Calculated properties

alpha-bismuth by HSE06+D3, on the crystal relaxed again in that (remark: relaxed again to a volume 8% smaller than its ground state's) → second-order elastic constant C33 53.7 GPa, second-order elastic constant C44 30.6 GPa, second-order elastic constant C66 35.5 GPa [measured: C33 38.1 GPa (trigonal, single crystal, 293 K, ultrasonic), C44 11.23 GPa (single crystal, 298 K, adiabatic), C66 19.4 GPa (single crystal, 301 K)]
CdO [Fm-3m] by LDA (remark: the same as its TO mode, since it is a metal in this method) → long-wavelength LO phonon frequency ω_LO 269 cm-1 [measured: zone-centre LO phonon 528 cm⁻¹]
anti-ReO3 cuprous nitride by r²SCAN+rVV10 → formation energy 0.25 eV per atom [measured: formation enthalpy 17.78 kcal/mol (298 K)]
indium monotelluride-II by PBE+D3 → TO phonon frequency at Γ 91.2 cm-1
TlSe-type thallium indium diselenide by rev-vdW-DF2 → cell parameter a 8.086 Å, unit-cell parameter c 6.909 Å [measured: a = 8.075 Å]
zero-dimensional perovskite tetracesium lead hexabromide [R-3c] by AM05 → formation energy -1.56 eV per atom
fluorite-type lead difluoride by PBE → G (polycrystalline average) 22.6 GPa, effective isotropic Young modulus Y 60.9 GPa, Poisson's ratio (polycrystalline average) 0.347, second-order elastic constant C11 102 GPa, second-order elastic constant C12 48.6 GPa, second-order elastic constant C13 48.6 GPa [measured: shear modulus 22.97 GPa (fluorite, single crystal, 300 K, Hill average of single-crystal constants, ultrasonic pulse), Young's modulus 60.6 GPa (β), Poisson's ratio 0.33 (β), C11 96.08 GPa (single crystal, single-crystal elastic measurement), C12 47.2 GPa (cubic, single crystal, 300 K)]
orthorhombic tetraindium tritelluride [Pnnm], at the r2SCAN+rVV10 geometry by CAM-B3LYP → calculated VBM–CBM gap 2.52 eV [measured: band gap 0.48 eV]
orthorhombic molybdenum borocarbide [Cmcm] by PBE → bulk modulus B 318 GPa
monoclinic indium(III) chloride [C2/m], at the r2SCAN+rVV10 geometry by RPA → formation energy -1.33 eV per atom [measured: formation enthalpy -128.5 kcal/mol (298 K)]
Cs2CO3 [P21/c] by revPBE → calculated min. direct gap 3.03 eV
orthorhombic copper sulphate [Pnma] by RPBE (remark: it relaxed far from the starting structure; of the electrons alone, at long wavelengths) → index of refraction (n) 2.55, refractive index anisotropy (Δn) 0.535 [measured: refractive index 1.733 (chalcocyanite, at 589 nm)]
fct iron platinum by PBE → unit-cell parameter c 3.765 Å [measured: a = 2.724, c = 3.72 Å (X-ray diffraction)]
cubic cesium tin(IV) bromide by rVV10 → average volume per atom 35.2 Å^3/atom
tetragonal BaCuTeF [P4/nmm] by r²SCAN+D4 → cell parameter a 4.405 Å, unit-cell parameter c 9.373 Å [measured: a = 4.43, c = 9.371 Å (cell quoted from ICSD entry 245624)]
CdI2-type TiCl2 [P-3m1] by BEEF-vdW → average volume per atom 23.7 Å^3/atom
silicon by rev-vdW-DF2 → G (polycrystalline average) 62.5 GPa, effective isotropic Young modulus Y 152 GPa, Poisson's ratio (polycrystalline average) 0.219, second-order elastic constant C11 153 GPa, second-order elastic constant C12 58.7 GPa, second-order elastic constant C13 58.7 GPa [measured: shear modulus 65 GPa (single crystal, approximate), Young's modulus 163 GPa (single crystal, listed for {111} crack plane), Poisson's ratio 0.22 (298 K), C11 166 GPa (diamond, single crystal, pure), C12 64 GPa (cubic, single crystal, 298 K), C13 67.4 GPa (single crystal, sample axes, axes 1 and 2 not cube axes, laser ultrasonics group velocity)]
nickel orthoborate kotoite, geometry optimized at the r²SCAN+U level by r²SCAN+U with independent particles and r²SCAN+U's gap → high-frequency dielectric constant 3.75
tetragonal HfAg [P4/nmm] by rev-vdW-DF2 → cell parameter a 3.416 Å, unit-cell parameter c 6.576 Å
B2 cobalt aluminide [Pm-3m] by LDA → formation energy -0.68 eV per atom [measured: formation enthalpy -26.4 kcal/mol, or -0.572 eV/atom (CsCl type)]
monoclinic Rb3Nb2AsSe11 [Cc], at the r2SCAN+rVV10 geometry by r²SCANh → calculated min. direct gap 2.04 eV
YCu2 [Imma] by LAK → cell parameter a 4.399 Å, cell length b 6.977 Å, unit-cell parameter c 7.300 Å [measured: a = 4.308, b = 6.891, c = 7.303 Å (diffraction, on the paper's own axes)]
layered LiVO2 [R-3m] by PBE+U → spin magnetic moment of V 1.49 μ_B
Si2ON2 [Cmc21] by optB88-vdW → G (polycrystalline average) 93.6 GPa, effective isotropic Young modulus Y 222 GPa, Poisson's ratio (polycrystalline average) 0.186, second-order elastic constant C11 284 GPa, second-order elastic constant C12 62.6 GPa, second-order elastic constant C13 42.8 GPa [measured: shear modulus 100 GPa (ceramic, 99.6% dense), Young's modulus 220 GPa (ceramic, hot-pressed), Poisson's ratio 0.2 (ceramic, hot-pressed)]
2D layered perovskite cesium antimony iodide by r²SCAN+D4 → average volume per atom 46.3 Å^3/atom [measured: volume 45.73 Å³/atom (diffraction)]
skutterudite cobalt triantimonide by r²SCAN0 → cell parameter a 8.990 Å [measured: a = 9.039 Å]
cubic gadolinium(III) oxide by rVV10 → calculated VBM–CBM gap 2.92 eV [measured: band gap 5.4 eV (at an unstated temperature)]
orthorhombic BaY2ZnO5 [Pnma] by BLYP (remark: of the electrons alone, at long wavelengths) → index of refraction (n) 2.10, refractive index anisotropy (Δn) 0.0228
C15 NdIr2 by PET-OMat (a learned potential that was trained on PBE), at its own relaxed structure and not DFT's → average volume per atom 19.0 Å^3/atom [measured: volume 18.33 Å³/atom (diffraction)]
half-Heusler HfCoSb by optB88-vdW → formation energy -0.69 eV per atom
monoclinic TlAsSe2 [P21/c] by revPBE+D3 → average volume per atom 26.1 Å^3/atom [measured: volume 27.29 Å³/atom (293 K, diffraction)]
triclinic niobium pentaiodide [P-1], at the r2SCAN+rVV10 geometry by B3LYP (remark: it relaxed far from the starting structure) → calculated VBM–CBM gap 1.68 eV [measured: NbI5 (phase not stated): band gap 1.0 eV]